According to HSE06, monoclinic Cd1 Cu2 Ge1 Se1 Te3 (Cm) has a net magnetic moment of 0.00 μB per atom.
According to rev-vdW-DF2, orthorhombic Ge1 Te4 Ti1 (Cmc2$_{1}$) has a volume of 28.0 Å³ per atom.
According to HSE06, orthorhombic Al1 Ga1 O3 (Pna2$_{1}$) has a complexity factor of the electrons in HSE06 of 1, an electron mass in HSE06, in the lightest direction of 0.34 mₑ, an electron mass in HSE06, in the heaviest direction of 0.34 mₑ, a least vertical distance from the electrons' band to the next, near its edge, in HSE06 of 2.3 eV, an assured complexity factor of the electrons in HSE06 of 1 and an assured density-of-states mass of the electrons in HSE06 of 0.33 mₑ.
According to r²SCAN+rVV10, monoclinic Ag1 Cd1 In1 S3 (Cc) has a bulk modulus of 61 GPa.
According to r²SCAN, a dilute Zr solute in hexagonal N1 Si3 Ta5 (P6$_{3}$/mcm) has a heat of solution of Zr of -1.88 eV, a heat of solution of Zr at saturation of 0.11 eV and a change of volume by one atom of Zr of 3.8 Å³.
According to r²SCAN, Cu7MgSb8F48 (Fm-3m) has a density of 3.75 g/cm³, an energy above competing phases of 70 meV/atom, a cohesive energy of 3.69 eV/atom and a states at Fermi level of 0.05 per eV per atom.
Experiment gives Ni31Si12 (P321) a density of 7.58 g/cm³ (γ, Ni31Si12 type). According to PBEsol, Ni31Si12 (P321) has a density of 7.85 g/cm³, an energy above competing phases of 10 meV/atom and a states at Fermi level of 0.60 per eV per atom.
Measurements on Ca (Fm-3m) find a volume of 43.34 Å³/atom (diffraction). At the r²SCAN+rVV10 level, cubic Ca (Im$\bar{3}$m) shows a volume of 42.9 Å³ per atom.
At the r²SCAN+U level, monoclinic Fe1 O6 V2 (C2/c) shows a shear modulus of 18 GPa and a Young's modulus of 49 GPa.
At the r²SCAN level, orthorhombic Ga3 Si1 Y3 (Imm2) shows a volume of 22.1 Å³ per atom.
At the HSE06 level, triclinic Al1 Cu2 In1 S2 Se2 (P1) shows a theoretical band gap of 1.73 eV.
According to G₀W₀@r²SCAN (with r²SCAN's spin-orbit coupling added), triclinic Br1 Cl4 Nb1 (P$\bar{1}$) has a theoretical least direct gap by G0W0 with spin-orbit coupling of 3.79 eV and a theoretical excess of the least direct gap over the band gap by G0W0 with spin-orbit coupling of 0.04 eV.
At the r²SCAN level, rock-salt VN shows a largest atomic moment of 1.05 μB, a magnetisation of 0.00 T, a size of the spin polarisation at Fermi level of 0.00 % and a lead of parallel spins over the best other order of -141.1 meV per magnetic atom.
According to r²SCAN+rVV10, monoclinic Ba1 Na1 O7 Sc1 Si2 (P2$_{1}$/m) has a formation energy of -3.25 eV per atom.
According to r²SCAN+U, Fe5O7 (Cm) has a largest atomic moment of 3.92 μB, a magnetisation of 0.40 T and a lead of parallel spins over the best other order of -116 meV per magnetic atom.
According to r²SCAN+rVV10, cubic B1 Pd3 Yb1 (Pm$\bar{3}$m) has a formation energy of -0.60 eV per atom.
At the HSEsol level, Li24Nb7WO32 (Cm) shows a theoretical band gap of 1.60 eV.
At the r²SCANh, with r²SCAN's spin-orbit correction level, monoclinic In7 O28 Sb1 Si8 (C2) (wavelength: 310, thickness: 1000, diameter: 30, bias: 2, gap: own, bands: semilocal) shows a theoretical band gap in the photodiode of 3.34 eV.
According to r²SCAN+rVV10, triclinic Au2 F8 Sn1 (P$\bar{1}$) has a density of 7.05 g/cm³, an energy above competing phases of 23 meV/atom and a cohesive energy of 3.41 eV/atom.
At the RPBE level, tetragonal C1 N1 Ta2 (P4/mmm) (remark: −0.29 eV on another face) shows an adsorption energy of N by RPBE of -0.04 eV.
At the r²SCAN level, tetragonal Lu1 Sc1 Si1 (I4/mmm) (elements: metals) shows an energy of the cheapest swap of two unlike atoms of 0.46 eV.
At the r²SCAN level, monoclinic Ag9 Cu1 (C2/m) shows a bulk modulus of 107 GPa.
According to DD-RSH-CAM with spin-orbit coupling, tetragonal Ag1 S4 Tl1 Zn2 (I$\bar{4}$2m) has a theoretical excess of the least direct gap over the band gap by DD-RSH-CAM of 0.00 eV.
At the r²SCAN level, cubic Mo3 N1 Zn3 (Fd$\bar{3}$m) shows a surface energy of the lowest termination of the easiest face of 1.71 J/m² and a work function of the lowest termination of the easiest face of 4.60 eV.